DFT results

According to PET-OMat-S (machine-learned potential), Cu4S6SiSn in Cm (-3.6% (001) biaxial strain, out-of-plane dimension fixed) (remark: without LO-TO splitting) has a maximum zone-center phonon frequency (no LO-TO splitting) of 543 1/cm.
At the DFT-HSE06 level, Cu6SnWSe4S4 in Imm2 (remark: without LO-TO splitting) shows a maximum zone-center phonon frequency (no LO-TO splitting) of 442 1/cm.
At the DFT-PBEsol level, Ag2Ba2Br2SeTe in P4mm (remark: without LO-TO splitting) shows a maximum zone-center phonon frequency (no LO-TO splitting) of 154 1/cm.
According to SevenNet-l3i5 (machine-learned potential), antiperovskite tetracobalt nitride (+2.4% (001) biaxial strain) (remark: without LO-TO splitting) has a maximum zone-center phonon frequency (no LO-TO splitting) of 434 1/cm.
At the PET-OMAD-S (machine-learned potential) level, AgGaMg2O4 in I-42m (+3.38% shear deformation between [001] and [100]) shows an energy relative to the unstrained structure of 2.040 meV per atom and a τ of 1.506 GPa.
According to PET-OMAD-S (machine-learned potential), I6InNa2Sb in R3 has a bulk modulus K of 14 GPa.
According to DFT-PBEsol, O3S3ScSr2W in Cm (remark: doubtful: a missing or small moment may come from starting with too little spin, or none) has an average DOS within approximately ±0.2 eV of the Fermi level of 0.254 states/eV per atom.
According to DFT-r2SCAN, CGe6Sn in P3m1 (uniaxially strained by +0.75% along [0001]) has a lattice constant a of 3.899 Å, a length of lattice vector c of 13.12 Å, a calculated density of 5.443 g/cc, an average nearest-neighbor distance of 2.329 Å, a d_min(C–first shell) of 2.031 Å and a longest C–neighbour distance in the first coordination sphere of 2.031 Å.
Experimentally, NiO2Rb2 (I4/mmm) has a volume of 22.82 Å³/atom (diffraction). At the PET-OMat-S (machine-learned potential) level, NiO2Rb2 in I4/mmm shows an average volume per atom of 23.5 A^3/atom.
At the DFT-PBEsol level, MgAg2SiTe4 in I-4 shows a C13 of 40.37 GPa, a C33 of 57.56 GPa, a C44 of 18.74 GPa, a ν_VRH of 0.361, a longitudinal sound speed in the polycrystalline material of 3.488 km s⁻¹ and a v_t (polycrystal) of 1.629 km s⁻¹.
According to DFT-r2SCAN, Au2ScSn in P4/mmm has a ρ_0λ within the basal plane of 13.23 10⁻¹⁶ Ω m² and a product of resistivity and electron mean free path along the c direction of 6.398 10⁻¹⁶ Ω m².
According to BLYP, CrMoV2 in Fm-3m (uniaxially strained by +0.75% along [110]) has an average volume per atom of 13.9 A^3/atom.
At the DFT-PBEsol level, BaCa3Te5Zn in Cm shows an average volume per atom of 32.1 A^3/atom.
At the DFT-PBEsol level, Na3ScP2O8 in C2/m (remark: without LO-TO splitting) shows a maximum zone-center phonon frequency (no LO-TO splitting) of 1152 1/cm.
At the LDA (VWN) level, CaHf2Pt2 in I4/mmm shows an average DOS within approximately ±0.2 eV of the Fermi level of 0.554 states/eV per atom.
According to PET-OMat-S+D3(BJ) (machine-learned potential), Mg2O3Zn in I4/mmm (uniaxially strained by -0.8% along [001]) has an average volume per atom of 9.5 A^3/atom.
According to rSCAN, B2NP in Pmc21 (+2.4% (001) biaxial strain) has an average volume per atom of 9.0 A^3/atom.
According to PBEsol+DMFT, FeAs2 in Pnnm (at 2 GPa) has a maximum PM-phase persistent d-shell moment of 0.267 μ_B and a largest equal-time local magnetic moment of any d shell of 1.638 μ_B.
At the DFT (LDA) level, AlCaSiZn2 in I-4m2 shows a wavenumber of the lowest-lying optical phonon at the Brillouin zone centre (negative if imaginary) of 103.7 1/cm.
According to DFT-HSE06, Al2Ba2Ga2S3Se5 in P1 has a theoretical energy gap of 3.18 eV.
At the mBEEF level, Ag2CaTe2 in P-3m1 shows an average volume per atom of 27.7 A^3/atom.
According to rVV10, CaVBr5Cl in P1 has a net spin moment of 0.12 μB/atom.
Measurements on Tl2S (P-3m1) find a volume of 28.71 Å³/atom (diffraction). According to DFT-r2SCAN, thallium(I) sulfide in P-3m1 has an average volume per atom of 31.8 A^3/atom.
According to PET-OMAD-S (machine-learned potential), AuIn4Ni in P4/mmm has an average volume per atom of 21.1 A^3/atom.
According to DFT-PBEsol, CdCuPt2 in P4mm has a bulk modulus K of 183 GPa.
According to DFT-PBEsol, AsBaBiCaO6 in R3 (constrained to the BaCaBiSbO6 lattice) (remark: without LO-TO splitting) has a maximum zone-center phonon frequency (no LO-TO splitting) of 592 1/cm.
At the DFT-PBEsol level, chalcopyrite magnesium germanium phosphide shows a wavenumber of the lowest-lying optical phonon at the Brillouin zone centre (negative if imaginary) of 99.46 1/cm, a mean κ_lat (T = 300 K) of 15.85 W m-1 K-1, a basal-plane (⊥ c) lattice thermal conductivity at T = 300 K of 15.21 W m-1 K-1, a lattice thermal conductivity parallel to c (300 K) of 17.14 W m-1 K-1 and an average lattice thermal conductivity of the isotopically pure crystal at 300 K of 16.47 W m-1 K-1.
According to MACE-MPA-0 (machine-learned potential), CdZn4STe4 in I-4 has a formation energy of -0.53 eV atom⁻¹.
According to rev-vdW-DF2, Sb4Se3 in R-3m (remark: without LO-TO splitting) has a maximum zone-center phonon frequency (no LO-TO splitting) of 186 1/cm.
According to DFT (LDA), PtRh2Sc in P4/mmm has an average DOS within approximately ±0.2 eV of the Fermi level of 0.808 states/eV per atom and a mean Fermi speed of 4.587 10⁵ m/s.
At the DFT-PBEsol level, Cu3Nb in P4/mmm shows a wavenumber of the lowest-lying optical phonon at the Brillouin zone centre (negative if imaginary) of 130.6 1/cm, a basal-plane ρ_e-ph at 300 K of 10.03 uOhm cm, an electron-phonon coupling constant λ of 0.468 and a mean free path l_e of conduction electrons at 300 K of 8.332 nm.
According to SevenNet-l3i5 (machine-learned potential), O6PbSc2Sn in R3 (+3% (0001) biaxial strain, out-of-plane dimension fixed) has an energy relative to the unstrained structure of 25.02 meV per atom and a mean in-plane stress (negative in compression) of 9.396 GPa.